First-principles data

Compound  Space group  System  Method  Result  measured
SrPd2Ge2  I4/mmm  (100)-oriented surface, film thickness 8.7 Å  r²SCAN  average nearest-neighbor distance 2.622 Å; extent of the slab's atomic coordinates along the surface normal 6.845 Å; shortest nearest-neighbor distance 2.459 Å  -
MgHg2Zn3S6  Cm  -  GGA-PBE  a-axis lattice constant 20.82 Å; unit-cell parameter b 3.983 Å; unit-cell edge length c 6.565 Å  -
InGaAlSb3  P3m1  F_i⁰, 24-atom supercell, referenced to the pure elements  SevenNet-0 (machine-learned potential)  E_form -2.4 eV  -
BiSbI6  P312  sheet, 1 layer  PBE0@PBE  calculated energy gap 3.6 eV  -
MoSiC2  P3m1  (11-20)-oriented surface, film thickness 7.7 Å  r²SCAN  E_surf 2.0 J m-2  -
Be4Zn6Se3STe6  Pm  -  GGA-PBE  mean Se NN distance 2.213 Å; mean S NN distance 2.104 Å  -
HInO2  Pmn2_1  -  LDA  calculated direct gap Eg,dir 2.179 eV  optical gap = 3.7 eV (at an unstated temperature, by diffuse reflectance, on a powder)
Sc4AlInN6  C2/m  (010)-oriented surface, film thickness 4.7 Å  CHGNet 0.3.0 (machine-learned potential)  E_surf 1.5 J m-2  -